Compound	Space group	System	lab value	Theory	Remark	Result
Rb$_2$PdF$_3$Cl	#38	(110) surface plane, film 8.9 angstroms in thickness	-	r2SCAN meta-GGA	-	electron affinity 3.1 eV
Ta$_2$WPt	#40	-	-	HSE06 hybrid DFT	doubtful: it includes the strain energy of another functional's geometry	formation energy -0.3 eV per atom
Gd$_2$AgZn	#123	-	-	r2SCAN meta-GGA	-	magnetic moment 3.7 μB per atom
MnW3B8	Pm	-	-	r2SCAN-L	-	magnetic moment 0.2 μB per atom
Ir$_2$PtAl$_3$	#123	-	-	GGA-PBEsol	-	density of states within about 0.4 eV of the Fermi level 0.216 states/eV per atom; shear modulus (Hill average) 99.64 GPa; Young's modulus (Hill average) 260.9 GPa; elastic constant C11 415.1 GPa; elastic constant C12 107.0 GPa; elastic constant C13 186.8 GPa
Hg$_2$SiS$_4$	#121	(101) surface plane, film 15.1 angstroms in thickness	-	r2SCAN+D3(BJ)	-	ionization energy 6.4 eV
AuCuSi	F-43m	(110) surface, 6.1 Å film	-	DFT-LDA	-	work function 4.9 eV
RuAsO4	I41md	neutral As vacancy, 24-atom cell	-	r2SCAN meta-GGA	-	density of states within about 0.4 eV of the Fermi level 0.388 states/eV per atom
Th3N4	R-3m	neutral N interstitial, 28-atom cell	undoped Th3N4 (R-3m): band gap 1.7 eV	GGA-PBEsol	doubtful: the moment doesn't fit the electron count, so bands are partly filled on this k-mesh	calculated widest gap near the Fermi level 1.306 eV; calculated gap between filled and empty levels 0.000 eV
Zr$_2$CuAs$_4$	#115	neutral zirconium antisite on the copper site, 28-atom supercell, referenced to the pure elements	-	SG4	doubtful: it includes the strain energy of another functional's geometry	formation energy 0.4 eV
Ir$_4$SiGe	#31	-	-	vdW-DF3-opt2	-	density of states within about 0.4 eV of the Fermi level 0.527 states/eV per atom
CoGa2	Fddd	(010) surface, 6.5 Å film	-	AM05	-	work function 4.4 eV